{"formula": "monoclinic Cs2OsO2F4", "sg": "C2/m", "case": "(010) slab, film thickness 9.5 Å", "xc": "HSEsol+SOC", "calculated band gap Eg [eV]": 2.61}
{"formula": "LiNbO3-type MgTiO3", "sg": "R3c", "case": "(11-20) surface, 5.1 Å film", "experiment": "bulk MgTiO3 (geikielite, R-3): band gap 3.7 eV", "xc": "r2SCAN meta-GGA", "calculated band gap Eg [eV]": 3.74}
{"formula": "Hf2Zr3N4", "sg": "P-3m1", "xc": "DFT-LDA", "calculated band gap Eg [eV]": 0.00}
{"formula": "monoclinic Al5As3Sb2", "sg": "Cm", "case": "(010) slab, film thickness 6.2 Å", "xc": "PBEsol+D3", "remark": "doubtful: the gap is so narrow that the bands may be crossed or inverted", "calculated band gap Eg [eV]": 0.14}
{"formula": "BaRhO6I", "sg": "P312", "case": "(11-20) surface, 7.9 Å film", "xc": "HSE06 hybrid DFT", "calculated band gap Eg [eV]": 2.27}
{"formula": "orthorhombic chromium thiochloride", "sg": "Pmmn", "xc": "HSE12", "calculated band gap Eg [eV]": 2.37}
{"formula": "tetragonal RbKCdO2", "sg": "I4mm", "case": "(100) slab, film thickness 8.0 Å", "xc": "HSE06 hybrid DFT", "calculated band gap Eg [eV]": 2.51}
{"formula": "cubic Ni4CuSe8", "sg": "F-43m", "case": "(001) slab, film thickness 4.9 Å", "xc": "GGA-PBEsol", "calculated band gap Eg [eV]": 0.00}
{"formula": "MgCdS2", "sg": "Cm", "case": "(010) surface, 6.1 Å film", "xc": "HSE06 hybrid DFT", "calculated band gap Eg [eV]": 3.40}
{"formula": "MoSSe", "sg": "Pnnm", "experiment": "MoSSe (P3m1): band gap 1.96 eV (film, 1 layer, 13 K, scanning tunnelling spectroscopy)", "xc": "B3PW91", "calculated band gap Eg [eV]": 1.93}
{"formula": "rhombohedral InAl4P4As", "sg": "R3m", "case": "(11-20) slab, film thickness 5.9 Å", "xc": "LAK", "calculated band gap Eg [eV]": 0.91}
{"formula": "CuMoO4", "sg": "Cmcm", "xc": "HSE06 hybrid DFT", "calculated band gap Eg [eV]": 3.42}
{"formula": "BaIrIn2", "sg": "Cmcm", "case": "(001) surface, 16.1 Å film", "xc": "WC", "calculated band gap Eg [eV]": 0.00}
{"formula": "InTiF5", "sg": "Imm2", "xc": "HSE12", "calculated band gap Eg [eV]": 2.65}
{"formula": "orthorhombic KH2N", "sg": "P21212", "case": "(010) slab, film thickness 10.5 Å", "xc": "HSE12s", "calculated band gap Eg [eV]": 3.08}
{"formula": "α-PbO2", "sg": "Pbcn", "case": "(010) surface, 8.9 Å film", "experiment": "bulk PbO2 (β, P42/mnm): optical gap 1.7 eV", "xc": "HSE06 hybrid DFT", "calculated band gap Eg [eV]": 1.36}
{"formula": "tetragonal cobalt monotelluride", "sg": "P4/nmm", "case": "2D sheet, 2L", "xc": "r2SCAN meta-GGA", "calculated band gap Eg [eV]": 0.00}
{"formula": "tetragonal CaPd4In2", "sg": "P42/mnm", "case": "(100) slab, film thickness 3.9 Å", "xc": "optB88-vdW", "calculated band gap Eg [eV]": 0.00}
{"formula": "tetragonal zinc diarsenide", "sg": "P43212", "case": "(001) slab, film thickness 4.8 Å", "experiment": "bulk ZnAs2 (P21/c): band gap 0.98 eV (300 K, exciton line in transmission plus binding energy)", "xc": "HSE06 hybrid DFT", "calculated band gap Eg [eV]": 1.97}
{"formula": "orthorhombic ScTi2N2", "sg": "Immm", "case": "(010) slab, film thickness 8.2 Å", "xc": "DFT-LDA", "calculated band gap Eg [eV]": 0.00}
{"formula": "L12 MnNi3", "sg": "Pm-3m", "case": "(311) surface, 4.2 Å film", "experiment": "bulk MnNi3 (ordered fcc, Pm-3m): band gap 0 eV (metallic, no gap)", "xc": "HISS", "calculated band gap Eg [eV]": 0.00}
{"formula": "Hf3Ti2C2N3", "sg": "Imm2", "case": "(010) surface, 4.5 Å film", "xc": "r2SCAN meta-GGA", "calculated band gap Eg [eV]": 0.00}
{"formula": "hexagonal RbAuTe", "sg": "P63/mmc", "case": "(11-20) slab, film thickness 7.0 Å", "xc": "HSE06 hybrid DFT", "calculated band gap Eg [eV]": 2.21}
{"formula": "monoclinic In5Sn2", "sg": "C2/m", "xc": "HSE06 hybrid DFT", "calculated band gap Eg [eV]": 0.00}
{"formula": "monoclinic ruthenium diselenide", "sg": "C2/m", "case": "2D sheet, 3L", "experiment": "bulk RuSe2 (Pa-3): band gap 0.76 eV (single crystal, optical absorption)", "xc": "PBEsol+DMFT", "calculated band gap Eg [eV]": 0.67}
{"formula": "orthorhombic Ga2Al3As4Sb", "sg": "Imm2", "case": "(010) slab, film thickness 4.1 Å", "xc": "HSE06 hybrid DFT", "calculated band gap Eg [eV]": 1.88}
{"formula": "tetragonal Y3Zn2Ga", "sg": "P4/mmm", "case": "(110) slab, film thickness 9.9 Å", "xc": "HSE06 hybrid DFT", "calculated band gap Eg [eV]": 0.00}
{"formula": "Rh2CoSe6", "sg": "C2/m", "case": "(110) surface, 14.3 Å film", "xc": "HISS", "calculated band gap Eg [eV]": 0.00}
{"formula": "Rb2MnCu2Te4", "case": "slab cut parallel to the (110) plane, roughly 8 angstroms thick, using the ordered phase's crystallographic axes", "xc": "DFT-LDA", "calculated band gap Eg [eV]": 0.00}
{"formula": "Al2Si2O7", "sg": "C2/m", "xc": "HSE06 hybrid DFT", "calculated band gap Eg [eV]": 7.35}
{"formula": "YNi2Sb2", "sg": "P4/nmm", "case": "(100) surface, 4.4 Å film", "xc": "GGA-PBEsol", "calculated band gap Eg [eV]": 0.00}
{"formula": "rhombohedral dibismuth tritelluride", "sg": "R3m", "case": "2D sheet, 2L", "experiment": "Bi2Te3 (rhombohedral tetradymite, R-3m): band gap 0.14 eV (film, 10 layers, 300 K, ARPES)", "xc": "GW (G₀W₀@r2SCAN)", "calculated band gap Eg [eV]": 1.05}